Rb2K2AuBr2Cl (No. 10) by DFT (LDA) => mean atomic volume 33.8 A^3/atom
Ag4TiTe4 (I-42m) by DFT-PBEsol => mean atomic volume 27.8 A^3/atom
HfTiS3Se (No. 6) by r2SCAN+D3(BJ) => mean atomic volume 21.4 A^3/atom
ZrCl2Br2 (P2/c) by r2SCAN+D3(BJ) => mean atomic volume 30.4 A^3/atom
Co2Ni2IrAl5 (C2/m) by DFT-HSE06 => mean atomic volume 11.9 A^3/atom
W2Au10Zn3Pd (No. 38) by DFT-r2SCAN => mean atomic volume 16.5 A^3/atom
CoCu7Pd (No. 44) by DFT-PBEsol => mean atomic volume 11.7 A^3/atom
BaMgPH (No. 156) by DFT-r2SCAN => mean atomic volume 21.3 A^3/atom
Li2O (No. 136) by DFT-PBEsol => mean atomic volume 9.4 A^3/atom [experiment: Li2O (Fm-3m): volume 8.23 Å³/atom (diffraction)]
MgSnAt4 (C2/m) by PET-MAD-S 1.6+D3(BJ) (machine-learned potential) => mean atomic volume 40.8 A^3/atom
Pb3Nb2O8 (R-3m) by DFT-r2SCAN => mean atomic volume 16.2 A^3/atom
BiPO4 (No. 63) by MACE-MPA-0+D3(BJ) (machine-learned potential) => mean atomic volume 13.3 A^3/atom [experiment: BiPO4 (P21/m): volume 13.44 Å³/atom (diffraction)]
SrPb3Zr4Se12 (No. 6) by DFT-r2SCAN => mean atomic volume 27.4 A^3/atom
Pu2BiSb (No. 123) by DFT-r2SCAN => mean atomic volume 32.6 A^3/atom
TiTaCr (No. 74) by DFT-HSE06 => mean atomic volume 15.2 A^3/atom
YSn2 (No. 70) by DFT-HSE06 => mean atomic volume 28.4 A^3/atom
GaInAs2 (Pmc21) by DFT-r2SCAN => mean atomic volume 25.5 A^3/atom
Fe2PtAl3 (No. 123) by DFT-r2SCAN => mean atomic volume 12.3 A^3/atom
CoTiRhSe4 (No. 8) by DFT-r2SCAN => mean atomic volume 18.7 A^3/atom
ZrCoBC (P4/nmm) by DFT-PBEsol => mean atomic volume 10.3 A^3/atom
Hf5ZrN6 (No. 174) by PET-OMat-S (machine-learned potential) => mean atomic volume 12.9 A^3/atom
Cs2SnHg2Te4 (No. 12) by DFT (LDA) => mean atomic volume 35.3 A^3/atom
V6CuP (No. 143) by DFT-r2SCAN => mean atomic volume 12.5 A^3/atom
Ge4SeS3 (Cm) by r2SCAN+rVV10 => mean atomic volume 24.3 A^3/atom